How well do first-principles methods describe Sn3BrF5 (P21/c)?

### Volume
| source | value | notes |
|---|---|---|
| r²SCAN | 19.55 Å³/atom | calculated |
| measured | 19.13 Å³/atom | diffraction |
| measured | 19.28 Å³/atom | diffraction |